We ran r2SCAN meta-GGA on Br$_5$ClIn$_2$Mg$_2$ in No. 139 and found that its volume is 28.7 Å³/atom.
We ran r2SCAN meta-GGA on AlRh$_3$ in No. 194 (with the lattice vectors of Rh$_3$In) and found that its calculated band gap is 0.00 eV.
We ran PET-MAD-S 1.6 (machine-learned potential) on MgSnZnZr in No. 47 and found that its shear modulus (Hill average) is 43.85 GPa, its Young's modulus (Hill average) is 110.7 GPa, its Poisson's ratio (Hill average) is 0.262, its longitudinal speed of sound in a polycrystal is 4.645 km/s, its transverse speed of sound in a polycrystal is 2.637 km/s and its elastic Debye temperature is 323.1 K.
When 33R-silicon carbide (ε$_{biax}$ = +3% in the (0001) plane, all other strains zero) is calculated with r2SCAN meta-GGA (remark: without LO-TO splitting), the top optical phonon is 932 cm-1. In experiments on unstrained SiC (3-layer polytype, F-43m), the highest zone-centre phonon is 795 cm⁻¹ (Raman).
When Al$_5$B$_3$Zr$_4$ in No. 187 is calculated with HSE06 hybrid DFT, the density of states within about 0.4 eV of the Fermi level is 0.121 states/eV per atom and the highest zone-centre vibration of the computed cell is 627.0 cm⁻¹.
When Eu2FeH6 in Fm-3m (+0.5% biaxial strain in the (001) plane) is calculated with LC-ωPBE, the largest spin moment on one atom is 6.859 μB, the energy relative to the unstrained cell is 0.208 meV/atom and the mean in-plane stress, positive in tension is 0.736 GPa.
We ran GGA-PBEsol on F$_5$Fr$_2$NbO in No. 107 and found that its elastic constant C33 is 19.75 GPa, its elastic constant C44 is 4.74 GPa, its Poisson's ratio (Hill average) is 0.348, its longitudinal speed of sound in a polycrystal is 1.955 km/s, its transverse speed of sound in a polycrystal is 0.943 km/s and its elastic Debye temperature is 111.7 K.
When BaIrRhO6 in P312 (-1% uniaxial strain along [0001]) is calculated with GGA-PBEsol, the lowest optical phonon at the zone centre (negative if imaginary) is 87.90 cm⁻¹.
We ran r2SCAN meta-GGA on wurtzite magnesium telluride in No. 186 (applied [11-20]–[0001] shear of +1.5%) and found that its lowest optical phonon at the zone centre (negative if imaginary) is 41.89 cm⁻¹, its mean lattice thermal conductivity at 300 K is 15.81 W/(m K), its lattice thermal conductivity across the c axis at 300 K is 15.01 W/(m K), its lattice thermal conductivity along the c axis at 300 K is 17.42 W/(m K) and its mean lattice thermal conductivity at 300 K with a single isotope of each element is 16.74 W/(m K).
When C$_2$Ge$_3$Sn in No. 8 (at p = 4 GPa) is calculated with DFT-LDA, the volume is 15.2 Å³/atom.
When Mg$_2$NiSc$_2$ in No. 69 is calculated with PBEsol+SOC, the calculated band gap is 0.00 eV.
When ScCo2Sn in Fm-3m (+3% biaxial strain in the (001) plane, other dimensions held) is calculated with r²SCAN+rVV10, the density of states within about 0.2 eV of the Fermi level is 0.698 states/eV per atom, the mean Fermi velocity is 3.037 10⁵ m/s, the spin polarisation near the Fermi level is -24.92 %, the largest spin moment on one atom is 1.018 μB, the energy relative to the unstrained cell is 25.52 meV/atom and the mean in-plane stress, positive in tension is 8.248 GPa. In experiments on unstrained ScCo2Sn (Fm-3m), the ordered moment is 0.55 μB (for Co, magnetization at 5 K).
When CdMg$_2$Te$_4$Zn in No. 115 is calculated with GGA-PBEsol, the elastic Debye temperature is 182.7 K.
We ran DD-r²SCANH on BeS$_2$Zn in No. 115 (uniaxial strain ∥ [001]: +1.5%) and found that its calculated band gap is 4.54 eV.
When Cu$_3$IrPt$_2$ in No. 123 is calculated with HSE06 hybrid DFT, the energy of formation is 0.02 eV/atom.
When HgIn$_2$Se$_4$ (mercury indium selenide) in No. 111 is calculated with r2SCAN meta-GGA, the volume is 29.4 Å³/atom. As measured, HgIn2Se4 (I-4) has a volume of 28.00 Å³/atom (diffraction).